Pd [Fm-3m] (at 6 GPa) was studied in PBE, where its mean atomic volume equals 15.0 Å3/atom. Experiment gives Pd (Fm-3m) at ambient pressure a volume of 14.75 Å³/atom (diffraction).
SnSiGe2 [P3m1] was studied in PET-MAD-S 1.6 (machine-learned potential), where its mean atomic volume equals 25.3 Å3/atom.
TaNb2N3 [P-6m2] was studied in rev-vdW-DF2, where its mean atomic volume equals 10.8 Å3/atom.
Within SevenNet-0 (machine-learned potential), Pb2ZrSnO6 [Pmm2] is found to have a mean atomic volume of 14.7 Å3/atom.
MgBi2SnO6 [R3] was studied in LDA, where its mean atomic volume equals 12.8 Å3/atom.
AgCrSeTe [R3m] (+1.5% biaxial strain in the (0001) plane) was studied in PBEsol, where its mean atomic volume equals 26.3 Å3/atom.
PbGe4Si7 [Cm] was studied in LDA, where its mean atomic volume equals 21.4 Å3/atom.
Co4OF6 [Ccce] was studied in PBE+U, where its mean atomic volume equals 11.1 Å3/atom.
SiGe [C2/c] (at 1 GPa) was studied in MACE-MPA-0 (machine-learned potential), where its mean atomic volume equals 21.5 Å3/atom.
Ta2CN [P-6m2] (+1.2% uniaxial strain along [0001]) was studied in PBE, where its mean atomic volume equals 11.3 Å3/atom.
Within PBEsol, IrPd2NiGe2 [P-4m2] is found to have a mean atomic volume of 14.3 Å3/atom.
Within PBE, ThCr2Si2-type KNi2Se2 [I4/mmm] (at 3 GPa) is found to have a mean atomic volume of 19.2 Å3/atom. Experimentally, KNi2Se2 (I4/mmm) at ambient pressure has a volume of 20.49 Å³/atom (300 K, diffraction).
Ag2InTaO5 [P4mm] was studied in PBE, where its mean atomic volume equals 15.0 Å3/atom.
Sr3Al2Sn2 [Immm] (+3% biaxial strain in the (001) plane) was studied in MACE-MPA-0 (machine-learned potential), where its mean atomic volume equals 33.0 Å3/atom. Experimentally, unstrained Sr3Al2Sn2 (Immm) has a volume of 31.21 Å³/atom (diffraction).
Ga2AlAs3 [Imm2] (-1.5% biaxial strain in the (001) plane) was studied in PBE, where its mean atomic volume equals 23.5 Å3/atom.
Within PBE, Ba2BiTaO6 [Amm2] is found to have a mean atomic volume of 17.6 Å3/atom.
Within LDA, YScIn2N4 [Cm] (-1% biaxial strain in the (100) plane) is found to have a mean atomic volume of 12.2 Å3/atom.
Cd3PbTe4 [Amm2] was studied in PET-OMat-S (machine-learned potential), where its mean atomic volume equals 39.4 Å3/atom.
Within MACE-MPA-0+D3(BJ) (machine-learned potential), In2SeS [Pm] (-2% uniaxial strain along [100]) is found to have a mean atomic volume of 28.3 Å3/atom.
Within Buckingham (force field), titania [P6_222] (-3% biaxial strain in the (11-20) plane) is found to have a mean atomic volume of 21.1 Å3/atom. Measurements on unstrained TiO2 (P42/mnm) find a volume of 10.41 Å³/atom (diffraction).
SnSi7 [P-43m] (-0.5% biaxial strain in the (001) plane) was studied in MS2, where its mean atomic volume equals 21.5 Å3/atom.
TaRu [R-3m] was studied in PBEsol, where its mean atomic volume equals 15.7 Å3/atom. As measured, TaRu (P4/mmm) has a volume of 15.96 Å³/atom (diffraction).
Within PBE+D3(BJ), BiSb3S2Te4 [R3m] (-2.4% biaxial strain in the (001) plane) is found to have a mean atomic volume of 28.4 Å3/atom.
ScTaIn2As2 [F222] (+1.5% biaxial strain in the (001) plane) was studied in PW91, where its mean atomic volume equals 20.5 Å3/atom.